{"formula": "tetragonal Ti4MoAl", "sg": "No. 123", "xc": "HISS", "mean atomic volume [Å^3/atom]": 16.2}
{"formula": "trigonal Sn2S3Te", "sg": "No. 164", "case": "(0001) in-plane biaxial strain of +0.5%", "xc": "DD-r2SCANH", "calculated energy gap [eV]": 1.30}
{"formula": "trigonal Cd2ZnTe3", "sg": "No. 156", "case": "(0001) in-plane biaxial strain of +0.5%", "xc": "r²SCAN", "mean atomic volume [Å^3/atom]": 33.2}
{"formula": "orthorhombic RuAl2", "sg": "No. 70", "case": "(100) in-plane biaxial strain of -1%", "xc": "MACE-MPA-0 (machine-learned potential)", "frequency of the lowest Γ-point optical mode (negative values denote imaginary frequencies) [cm⁻¹]": 131.5}
{"formula": "monoclinic W2GeSi3", "sg": "No. 8", "xc": "HSE", "calculated energy gap [eV]": 0.00}
{"formula": "SrNiSiN", "sg": "P4/nmm", "xc": "HSE", "calculated energy gap [eV]": 0.00}
{"formula": "Ti6ReMoNi4", "sg": "I4/mmm", "xc": "SOGGA", "formation energy [eV/atom]": -0.35}
{"formula": "monoclinic TaNbPt2Pd8", "sg": "No. 12", "case": "+1.5% axial strain in the [100] direction", "xc": "CHGNet 0.3.0 (machine-learned potential)", "frequency of the lowest Γ-point optical mode (negative values denote imaginary frequencies) [cm⁻¹]": 15.69}
{"formula": "Mg4ZnS5", "sg": "I-4m2", "xc": "SCAN+rVV10", "formation energy [eV/atom]": -1.54}
{"formula": "orthorhombic Cu2CdSiS2Se2", "sg": "No. 42", "case": "under 2 GPa pressure", "xc": "HSE", "mean atomic volume [Å^3/atom]": 20.4}
{"formula": "rhombohedral NaTlS2", "sg": "No. 160", "xc": "r²SCAN", "direction-averaged lattice contribution to the thermal conductivity at room temperature [W/mK]": 1.351, "κL (⊥ c, 300 K) [W/mK]": 1.501, "κph ∥ c at room temperature [W/mK]": 1.050, "mean κ_lat of the monoisotopic crystal at room temperature [W/mK]": 1.351}
{"formula": "orthorhombic Pt2PdSi", "sg": "No. 69", "case": "lattice fixed to that of Pt2PdAl", "xc": "LAK", "DOS within ~0.2 eV of EF [states/eV per atom]": 0.237}
{"formula": "tetragonal Ir3Rh", "sg": "No. 123", "xc": "LDA", "DOS within ~0.2 eV of EF [states/eV per atom]": 0.979, "Fermi velocity averaged over the Fermi surface [10⁵ m/s]": 5.748}
{"formula": "triclinic In3Au6Bi2Sb", "sg": "No. 1", "xc": "GGA-PBEsol", "formation energy [eV/atom]": -0.12}
{"formula": "cubic NaBaAs", "sg": "No. 216", "xc": "PBEsol+D3(BJ)", "compression modulus [GPa]": 31}
{"formula": "tetragonal BaIn2AgZn", "sg": "No. 107", "xc": "AM05", "mean atomic volume [Å^3/atom]": 25.3}
{"formula": "monoclinic CaInLiS3", "sg": "No. 12", "xc": "PET-MAD-S 1.6 (machine-learned potential)", "formation energy [eV/atom]": -1.52}
{"formula": "rhombohedral Mg3ZnO4", "sg": "No. 166", "xc": "HLE17", "calculated energy gap [eV]": 4.35}
{"formula": "trigonal TaNb2S2Se4", "sg": "No. 156", "case": "lattice fixed to that of TaPt2S2Se4", "xc": "rev-vdW-DF2", "DOS within ~0.2 eV of EF [states/eV per atom]": 0.781}
{"formula": "orthorhombic ZnZr3N", "sg": "No. 47", "xc": "MACE-MPA-0 (machine-learned potential)", "formation energy [eV/atom]": -0.79}
{"formula": "monoclinic TiSnPtSe6", "sg": "No. 8", "xc": "GW (G₀W₀@HSE06)", "calculated energy gap [eV]": 1.30}
{"formula": "rhombohedral Ta4Mo", "sg": "No. 166", "case": "+0.75% axial strain in the [11-20] direction", "xc": "r²SCAN", "cell parameter a [Å]": 4.617, "unit-cell parameter c [Å]": 14.16, "ρ [g/cm3]": 15.54, "average nearest-neighbor distance ⟨dNN⟩ [Å]": 2.768, "smallest first-neighbour distance of tantalum [Å]": 2.744, "distance from Ta to its farthest first-shell neighbor [Å]": 3.253}
{"formula": "tetragonal Ag2CdGeS4", "sg": "No. 121", "xc": "PET-MAD-S 1.6+D3(BJ) (machine-learned potential)", "formation energy [eV/atom]": -0.49}
{"formula": "tetragonal CaRuO4", "sg": "No. 88", "xc": "MACE-MPA-0 (machine-learned potential)", "Voigt–Reuss–Hill shear modulus [GPa]": 18.41, "E_VRH [GPa]": 50.23, "polycrystalline Poisson's ratio ν (Hill average)": 0.364, "longitudinal wave velocity of the polycrystalline aggregate [km s⁻¹]": 4.545, "transverse sound velocity vt of the polycrystalline aggregate [km s⁻¹]": 2.099, "ΘD (elastic) [K]": 295.0}
{"formula": "tetragonal GdIr2Si2", "sg": "No. 139", "case": "(001) in-plane biaxial strain of -1%", "measured": "unstrained GdIr2Si2 (I4/mmm): a = 4.06, c = 9.93 Å (X-ray diffraction)", "xc": "GGA-PBEsol", "cell parameter a [Å]": 4.004, "unit-cell parameter c [Å]": 10.03, "ρ [g/cm3]": 12.35, "average nearest-neighbor distance ⟨dNN⟩ [Å]": 2.522, "smallest first-neighbour distance of silicon [Å]": 2.382, "distance from Si to its farthest first-shell neighbor [Å]": 2.433}
{"formula": "monoclinic Na2LiTl2Br5", "sg": "No. 12", "xc": "GGA-PBEsol", "static dielectric constant κ": 16.4}
{"formula": "ramsdellite TiO2", "sg": "Pnma", "case": "+2.4% biaxial strain in the (100) plane", "measured": "unstrained TiO2 (phase not stated): band gap 3.0 eV (bulk)", "xc": "PBEsol+U", "calculated energy gap [eV]": 2.85}
{"formula": "tetragonal B2PAs", "sg": "No. 115", "xc": "HSE", "calculated lowest direct band-gap energy E_dir [eV]": 2.029}
{"formula": "triclinic SeTe2", "sg": "No. 1", "xc": "rVV10", "remark": "doubtful: the cells may differ in a second way, such as a distortion that only some of them made, so their differences needn't come from the stated change", "calculated energy gap [eV]": 0.23}
{"formula": "Zn8SeTe7", "sg": "P3m1", "case": "-3% biaxial strain in the (10-10) plane, other dimensions held", "xc": "r²SCAN", "E_strain [meV atom⁻¹]": 20.44, "mean in-plane normal stress in the tension-positive convention [GPa]": -4.183}
{"formula": "rhombohedral LaFClI", "sg": "No. 160", "xc": "HSE06+D3", "calculated energy gap [eV]": 4.21}
{"formula": "tetragonal MgHg2ZnSe4", "sg": "No. 111", "xc": "r²SCAN", "formation energy [eV/atom]": -0.69}